Computed values

When CaF2 in Fm-3m is calculated with DFT-PBEsol, the volume is 13.3 Å^3/atom. In the lab, it shows a volume of 13.59 Å³/atom (diffraction).
We ran PET-MAD-S 1.6 (machine-learned potential) on CuMg2Pt in P4/mmm (remark: doubtful: it relaxed to a cell whose proportions differ from the given one's by over 8%) and found that its bulk modulus K is 97 GPa.
We ran PET-OMat-S (machine-learned potential) on MgZn5Y4Mn2 in I4mm and found that its heat of formation is -0.14 eV/atom.
When HfS5SeSn2 in P3m1 is calculated with HSE06+D3(BJ), the calculated minimum direct band gap is 2.292 eV and the hole eff. mass (directional harmonic avg.) is 0.319 m₀.
We ran PET-OMat-S (machine-learned potential) on L21 AlCo2Nb (remark: without LO-TO splitting) and found that its highest phonon wavenumber at q = 0 (without LO–TO splitting) is 305 cm-1.
When NaO4PV in I-4 is calculated with DFT (r2SCAN), the density is 2.850 g/cm^3, the average nearest-neighbour interatomic distance is 1.726 Å, the lattice constant a is 5.429 Å, the cell parameter along the c axis is 6.677 Å and the ⟨d_NN⟩ (P site, 4-fold coordination) is 1.544 Å.
When GaTaV2 in P4/mmm is calculated with hybrid DFT (HSE06), the N(E) within ~0.2 eV of E_F is 0.532 states/eV per atom, the mean Fermi velocity ⟨v_F⟩ is 2.524 10⁵ m/s, the G_Hill is 80.64 GPa, the Young's modulus (Voigt–Reuss–Hill average) is 211.7 GPa, the elastic stiffness coefficient c11 is 284.2 GPa and the elastic stiffness coefficient c12 is 174.6 GPa.
When Hf2MoPd in P4/mmm is calculated with DFT (LDA), the lowest zone-center optical phonon frequency (negative if imaginary) is 80.59 cm-1.
We ran DFT-PBEsol on LaTiAu2Zn in I-4m2 and found that its volume is 20.6 Å^3/atom.
When CuPtY2 in Fm-3m is calculated with DFT (r2SCAN), the dimensionless electron–phonon coupling λ_el-ph is 0.451 and the electron mean free path λ (300 K) is 5.878 nm.
We ran DFT-PBEsol on CZr2 in P42/mnm and found that its phonon-limited basal-plane resistivity at 300 K is 22.23 μΩ·cm, its ρ_ph(300 K) along c is 21.11 μΩ·cm, its dimensionless electron–phonon coupling λ_el-ph is 0.337 and its electron mean free path λ (300 K) is 6.346 nm.
When PdPtTi in P4/nmm is calculated with DFT (r2SCAN), the density is 12.53 g/cm^3, the average nearest-neighbour interatomic distance is 2.665 Å, the lattice constant a is 3.266 Å, the cell parameter along the c axis is 8.683 Å and the ⟨d_NN⟩ (Pd site, 14-fold coordination) is 2.912 Å.
We ran hybrid DFT (HSE06) on Fe3Y2Zn in R-3m (remark: doubtful) and found that its lowest zone-center optical phonon frequency (negative if imaginary) is 104.7 cm-1.
When CGeSi2 in P-4m2 (-1% uniaxial strain along [100]) is calculated with DFT-PBEsol, the calculated energy band gap is 0.00 eV.
When Al3Ni2 in I4/mmm is calculated with PET-OMat-S (machine-learned potential), the volume is 12.8 Å^3/atom.
We ran DFT (LDA) on BTaTe in R-3m and found that its heat of formation is -0.55 eV/atom.